{"formula": "MgHfO3", "sg": "R-3", "case": "(0001) surface, slab: large", "xc": "r²SCAN", "F adsorption energy with the functional used in this calculation [eV]": 1.596}
{"formula": "thorium digermanide (ThGe2)", "sg": "No. 65", "case": "(111)-oriented surface", "xc": "r²SCAN", "surface energy σ [J/m2]": 1.1}
{"formula": "FeCo2B", "sg": "No. 62", "case": "dilute Cu impurity", "xc": "r²SCAN", "Cu solution energy E_sol [eV]": 0.30, "solution energy of Cu referenced to its chemical potential at saturation [eV]": 0.30, "volume change per Cu solute atom [Å³]": -0.3, "heat of solution at saturation minus that from the element [eV]": 0.00}
{"formula": "Ba2ZnV2O8", "sg": "P21/c", "xc": "r²SCAN+U", "density [g cm⁻³]": 4.78, "energy relative to competing phases [meV per atom]": -6}
{"formula": "SmBi2O4Br", "sg": "No. 123", "case": "copper dopant on a bismuth site", "xc": "the study of a defect (r²SCAN, against HSE06's band edges)", "defect formation energy for a midgap Fermi level, minimized over the allowed atomic chemical potentials [eV]": 1.27}
{"formula": "Ag16Be7Ge8VS32", "sg": "No. 5", "xc": "r²SCANh", "density [g cm⁻³]": 4.48}
{"formula": "Fe2CoSi(100) surface", "sg": "No. 129", "xc": "r²SCAN", "surface energy σ [J/m2]": 2.3}
{"formula": "Ba3Hf2Se7", "sg": "No. 139", "xc": "HSE", "calculated minimum direct energy gap [eV]": 1.38, "calculated band gap with SOC [eV]": 0.98}
{"formula": "defect chalcopyrite cadmium thiogallate", "sg": "No. 82", "xc": "r²SCAN", "bulk modulus B [GPa]": 44}
{"formula": "AsSeO4F3", "sg": "P212121", "xc": "HSE06+D3", "E_f [eV/atom]": -1.2}
{"formula": "titanium(IV) carbonate (Ti(CO3)2)", "sg": "No. 14", "case": "(011)-oriented surface", "xc": "r²SCAN+rVV10", "surface energy σ [J/m2]": 0.8}
{"formula": "ordered Sn3Ge0.875Si0.125O5", "sg": "No. 1", "xc": "r²SCANh", "cell volume per atom [A^3/atom]": 16}
{"formula": "NiCu2Zn", "sg": "No. 123", "xc": "OFR2", "cell volume per atom [A^3/atom]": 11, "expt.": "volume 12.01 Å³/atom (diffraction)"}
{"formula": "K3DyAs2S8", "sg": "No. 15", "xc": "r²SCAN+rVV10", "remark": "4f moments left out", "magnetization M [Bohr magnetons per atom]": 0.0}
{"formula": "CaBi2Te4", "sg": "R-3m", "case": "(0001) surface", "xc": "r²SCAN", "valence band maximum below the vacuum level [eV]": 5.8}
{"formula": "Ag2SiSe2S(100) surface", "sg": "No. 36", "xc": "r²SCAN+rVV10", "surface energy σ [J/m2]": 0.2}
{"formula": "RbAg3Te2", "sg": "No. 12", "xc": "r²SCAN+rVV10", "E_f [eV/atom]": -0.5}
{"formula": "Ba2In(100) surface", "sg": "No. 62", "xc": "r²SCAN", "surface energy σ [J/m2]": 0.4}
{"formula": "GdCuIn", "sg": "No. 189", "case": "pH: 7", "xc": "a Pourbaix diagram (r²SCAN, with tabulated energies of ions and oxides)", "Pourbaix decomposition energy at pH 7 and 1.23 V [eV/atom]": 4.69, "proportion of atoms other than O and H forming aqueous or gaseous species at 1.23 V and pH 7 [%]": 33, "Pilling–Bedworth ratio for the O-containing solids formed at pH 7 and 1.23 V": 1.3}
{"formula": "monoclinic Cu6Sn5(021) surface", "xc": "r²SCAN", "surface energy σ [J/m2]": 0.9}
{"formula": "Tb2Pt6Al", "sg": "No. 12", "xc": "r²SCAN+rVV10", "E_f [eV/atom]": -1.2}
{"formula": "La2Te2S", "sg": "No. 62", "xc": "r²SCAN+rVV10", "E_f [eV/atom]": -2.0}
{"formula": "Ga5Pb", "sg": "No. 65", "xc": "r²SCAN", "calculated electronic band gap [eV]": 0.0}
{"formula": "Lu2Co2O7", "sg": "No. 227", "xc": "r²SCAN", "magnetization M [Bohr magnetons per atom]": 0.0}